wurtzite InN in P63mc, (10-10) surface, 15.5 Å film
functional: MACE-MPA-0 (machine-learned potential)
surface energy: 1.26 J/m²

M'-YTaO4 in P2/c, (010) surface, 16.3 Å film
functional: GGA-PBEsol
calculated electronic band gap: 4.06 eV
expt.: bulk YTaO4 (P2/c): band gap = 5.1 eV (powder, absorption edge and luminescence excitation)

PbSnSe2(11-20) surface in R-3m, 8.5 Å thick
functional: revTPSS
E_vac − E_CBM: 3.68 eV

Hf6O in P-31c, C at the O position, 25% C doping
functional: MS2
electronic density of states near the Fermi level (within about 0.4 eV): 0.593 states/eV per atom

MgBi(11-20) surface in P-6m2, 3.6 Å thick
functional: GGA-PBEsol
electronic density of states near the Fermi level (within about 0.2 eV): 0.414 states/eV per atom

Al4SnO8 in C2/m, neutral O vacancy (next to 3 Al), supercell of 26 atoms
functional: GGA-PBEsol
average outward relaxation of the first-neighbor shell around the defect: -0.071 Å
displacement d_max of the most displaced host atom: 0.148 Å

ZrTiN in Pmn21, neutral Ti antisite on the Zr site, 24-atom supercell, elemental reference states
functional: r²SCAN+rVV10
remark: doubtful: it includes the strain energy of another functional's geometry
defect formation energy: 0.03 eV

WSTe in P-6m2, Bi at the Te position, sublattice concentration 1/8
functional: MACE-MPA-0+D3(BJ) (machine-learned potential)
ΔE_sub: 0.66 eV

cristobalite-type BPO4, Sn at the P position, sublattice concentration 1/5
functional: mBJ
net spin magnetisation per cell: 1 μ_B
largest local spin magnetic moment μ_spin: 0.210 μ_B

SnPtS2SeTe in Pm, free-standing 2D crystal, number of layers: 2
functional: PBE+D3(BJ)
⟨dNN⟩: 2.537 Å
thickness excluding van der Waals radii: 8.996 Å
average interlayer spacing: 5.657 Å

Bi2Te3 in R-3m, free-standing 2D crystal, number of layers: 2
functional: PBE+D3(BJ)
average electron effective mass: 0.08 m₀

TiMo3N2 in Imm2
functional: GGA-PBEsol
calculated electronic band gap: 0.00 eV

BiSbTe3 in P2/m
functional: LDA
remark: doubtful: it includes the strain energy of another functional's geometry
formation enthalpy: -0.16 eV atom⁻¹

Sc2PBr3 in P4/mmm, neutral H interstitial, 24-atom cell
functional: GGA-PBE
electronic density of states near the Fermi level (within about 0.4 eV): 0.238 states/eV per atom

PtAu(11-20) surface in P-6m2, 6.9 Å thick
functional: LDA
electron work function: 5.22 eV

TiMg(1 1 0) surface in Pm-3m, 11.8 Å thick
functional: PW91
electron work function: 4.02 eV

NaZnAs in P4/nmm, Te substituting for As, under +2.25% of biaxial strain in the (001) plane, 6.25% Te
functional: GGA-PBEsol
a: 4.217 Å
unit-cell parameter c: 7.000 Å
⟨d⟩ from the doped site to its 4 NNs: 2.845 Å
relative change in volume per atom: 0.854 %

As4P in Cm, neutral As vacancy (site 4 of 8), supercell of 30 atoms
functional: PBE+D3(BJ)
electronic density of states near the Fermi level (within about 0.4 eV): 0.270 states/eV per atom

AlPb in P4/mmm
functional: GGA-PBEsol
atomic volume: 24.1 Å³/atom

ordered Sn0.125Si0.875 in P-43m, neutral Sn antisite on the Si site (next to 4 Si), supercell of 32 atoms
functional: HSE06@PBE
calculated largest spacing between adjacent energy levels near the Fermi level: 0.701 eV
calculated energy of the lowest unoccupied state relative to the highest occupied state: 0.701 eV

BeFeCoSi in F-43m
functional: SevenNet-0 (machine-learned potential)
arithmetic mean of the Voigt and Reuss shear moduli: 60.23 GPa
aggregate Young's modulus Y (VRH): 164.8 GPa
elastic tensor component C11: 262.3 GPa
elastic tensor component C12: 180.4 GPa
elastic tensor component C44: 78.01 GPa
ν_VRH: 0.368

ZnO in P42/mnm, neutral Li at an interstitial site, 32-atom supercell, elemental reference states
functional: r²SCAN
defect formation energy: -0.38 eV

Cs2TeI6(1 1 1) surface in Fm-3m, 20.1 Å thick
functional: SCAN
E_vac − E_CBM: 4.32 eV

Fe in Fm-3m
functional: PET-OMat-S (machine-learned potential)
atomic volume: 10.3 Å³/atom
expt.: Fe (Im-3m): volume = 11.64 Å³/atom (10 K, diffraction)